{"compound": "TcAg₂Cl₄F₂", "space_group": "C2/m", "method": "r2SCAN+rVV10", "average electron effective mass [m_0]": 8.30}
{"compound": "Cu5Sn2S7", "space_group": "Cc", "method": "r2SCAN", "mean atomic volume [Å3/atom]": 20, "experiment": "Cu5Sn2S7 (C2): volume = 19.59 Å³/atom (293 K, diffraction)"}